First-principles data

monoclinic SrCaAu2Zn2 in C2/m / PET-MAD-S 1.6 (machine-learned potential) / highest Γ-point phonon frequency of the simulation cell 182.3 cm⁻¹
cubic BaRa3F8 in Pm-3m / DFT (PBEsol) / hole effective mass (harmonic mean over directions) 3.108 m₀ / Hill-averaged shear modulus GH 23.40 GPa / Hill-averaged Young's modulus 61.84 GPa / highest Γ-point phonon frequency of the simulation cell 307.2 cm⁻¹ / ΔH_mix relative to RaF2 (Fm-3m) and BaF2 (Fm-3m) 2.252 meV/atom / VRH Poisson's ratio 0.321
ScHfGe4 in Pm / DFT (PBEsol) / density of states within about 0.4 eV of the Fermi energy 0.296 states/eV per atom
orthorhombic Hg2ZnSeTe2 in Imm2, -2.4% [100] uniaxial strain / DFT (r2SCAN) / lowest zone-center optical phonon frequency (negative if imaginary) 12.44 cm⁻¹
triclinic Li2AlInSeS3 in P1 / DFT (r2SCAN) / εs 7.3
rhombohedral InAl4P4As in R3m, -1% [1-100] uniaxial strain / MACE-MPA-0 (machine-learned potential) / energy relative to the unstrained structure 0.756 meV/atom / uniaxial normal stress (compression negative) -1.079 GPa
hexagonal Co2Si in P-62m / BEEF-vdW / ΔEf -0.32 eV per atom; vs experiment: Co2Si (Pnma): formation enthalpy = -115 kJ/mol (298 K)
rhombohedral Zr4CN3 in R-3m, strained +4.5% in shear between [0001] and [1-100] / PET-MAD-S 1.6 (machine-learned potential) / lowest zone-center optical phonon frequency (negative if imaginary) 105.9 cm⁻¹
rhombohedral Al2NP in R3m / r2SCAN+D3(BJ) / atomic volume 14.8 Å3/atom
Ga2Al3As5 in Cm, -1.6% uniaxial strain along [100] / DFT (r2SCAN) / atomic volume 22.6 Å3/atom
L12 ZrPt3 in Pm-3m / PET-OMat-S (machine-learned potential) / atomic volume 16.5 Å3/atom; vs experiment: volume = 15.88 Å³/atom (diffraction)
ZnScS2 in R-3m / DFT (r2SCAN) / computed bandgap energy 0.00 eV
trigonal SnSc4S7 in P-3m1 / vdW-DF2 / hole effective mass (harmonic mean over directions) 1.143 m₀
triclinic GaPS2TeSe in P1, keeping the AlPS2TeSe lattice / SCAN / computed smallest valence-to-conduction band gap at the same k-point 1.970 eV
Ba2OsBiO6 in R-3, +0.75% uniaxial strain along [1-100] / r2SCAN+D3(BJ) (remark: not the ground state) / atomic volume 15.3 Å3/atom
cubic ZrTiMoLi in F-43m / DFT (PBEsol) / elastic constant C44 37.17 GPa / ħω_p (directional average) 4.285 eV / product of resistivity and electron mean free path, averaged over directions 11.03 10⁻¹⁶ Ω m² / VRH Poisson's ratio 0.351 / isotropic aggregate VP 5.296 km s⁻¹ / polycrystalline transverse sound velocity 2.534 km s⁻¹